crystal & symmetry & system & measured & functional & remark & result \\
\hline
C$_8$H$_{10}$N$_2$O$_6$ & P1, #1 & - & volume 9.63 Å³/atom (293 K, diffraction) & rVV10 & doubtful: the cell isn't fully relaxed & cell volume per atom 9.0 Å³/atom \\
Pt$_5$PdS$_{12}$ & C2/m, #12 & uniaxial strain ∥ [100]: +1.6% & - & r2SCAN+rVV10 & - & calculated bandgap 0.73 eV \\
CuHg$_2$GaSe$_4$ & Ama2, #40 & - & - & PBEsol & - & formation enthalpy -0.34 eV/atom \\
stannite Cu$_2$ZnSiTe$_4$ & - & under biaxial strain of +2.4% in the (001) plane, other dimensions fixed & unstrained Cu2ZnSiTe4 (tetragonal, I-42m): band gap 1.47 eV & HSE06 & - & calculated bandgap 1.01 eV \\
MgMnRh2 & Fm-3m & on the lattice of MgTaRh2 & - & LDA & - & total magnetic moment per atom 0.94 μ_B/atom \\
InGa5P2As4 & Pm & +2.4% biaxial strain in the (001) plane & - & r2SCAN & - & electron effective mass 0.05 m₀ \\
Ga$_7$PAs$_6$ & R3m, #160 & constrained to the Al$_7$PAs$_6$ lattice & - & r2SCAN+rVV10 & - & electron effective mass 0.06 m₀ \\
TiNb$_3$Co$_8$Al$_4$ & Pm-3m, #221 & - & - & MACE-MPA-0 (machine-learned potential) & - & cell volume per atom 12.8 Å³/atom \\
CrAg$_5$ & Cmmm, #65 & 120° magnetic spiral & - & LDA & - & N(E) within ~0.4 eV of E$_F$ 0.392 states/eV per atom; largest on-site spin moment 3.639 Bohr magnetons; E − E(FM start) -1.147 meV per Cr atom \\
CSe2 & Cmce & - & - & SevenNet-0 (machine-learned potential) & doubtful: it includes the strain energy of another functional's geometry & energy difference ΔE with respect to the P42/mnm phase -6.54 meV atom⁻¹ \\
Fe$_{14}$AlSn & Cmmm, #65 & - & - & PBEsol & - & cell volume per atom 11.6 Å³/atom \\
Ti5Te4 & I4/m & at 1 GPa & - & r2SCAN+rVV10 & doubtful: the average over energy may be far from the value at the Fermi level itself, and can even change the other way & N(E) within ~0.2 eV of E$_F$ 0.708 states/eV per atom \\
Rb$_2$KNb$_3$O$_9$ & P3m1, #156 & at 12 GPa & - & r2SCAN & - & onset of the high-absorption region (α ≥ 10/μm) 3.330 eV; optical reflectance for 589 nm light 18.11 %; refractive index n (λ = 589 nm) 2.482; k (589 nm) 0.000; refractive index n (λ = 193 nm) 0.715; k (193 nm) 1.082 \\
BaHfPd$_2$Sb$_2$ & P-3m1, #164 & - & - & PBEsol & - & calculated bandgap 0.00 eV \\
Zr$_2$Ir$_2$SnAl & P-6m2, #187 & - & - & PET-OMAD-S (machine-learned potential) & without LO-TO splitting & top zone-centre optical mode 313 1/cm \\
A15 Nb$_3$In & - & ε$_{biax}$ = +2% in the (001) plane & unstrained Nb3In (Pm-3n): band gap 0 eV (a metal, no gap) & HSE06 & - & calculated bandgap 0.00 eV \\
Ta$_2$Ni$_3$ & P4/nmm, #129 & ε$_{biax}$ = +1% in the (001) plane & - & r2SCAN & - & out-of-plane strain ε$_⊥$ for the (001) orientation -0.835 % \\
TaCoNi$_2$ & I4/mmm, #139 & - & - & EAM (force field) & - & Voigt–Reuss–Hill shear modulus 80.13 GPa; isotropic Young's modulus in the Voigt–Reuss–Hill (VRH) scheme 214.1 GPa; energy difference ΔE with respect to the Amm2 phase 17.26 meV atom⁻¹; VRH Poisson's ratio 0.336 \\
zinc pyrophosphate (Zn$_2$P$_2$O$_7$) & P2$_1$/c, #14 & - & - & r2SCAN & - & mean bond length between the Zn site and its 6 nearest neighbours 2.143 angstrom \\
Al$_5$SiTe$_4$ & I4/m, #87 & constrained to the Sc$_5$SiTe$_4$ lattice & - & r2SCAN+SOC & - & calculated bandgap 0.00 eV \\
SnCd$_2$STe$_2$ & P-3m1, #164 & - & - & PBEsol & - & formation enthalpy -0.32 eV/atom \\
Ti$_2$V$_6$C$_4$AsP$_3$ & Cm, #8 & - & - & r2SCAN+rVV10 & - & N(E) within ~0.4 eV of E$_F$ 0.389 states/eV per atom \\
LiCd2InTe4 & I-42m & - & - & PBEsol & - & formation enthalpy -0.48 eV/atom \\
HfPt$_2$S$_6$ & P-31m, #162 & - & - & MACE-MPA-0+D3(BJ) (machine-learned potential) & - & lowest optical phonon frequency at Γ (imaginary shown as negative) -47.03 1/cm \\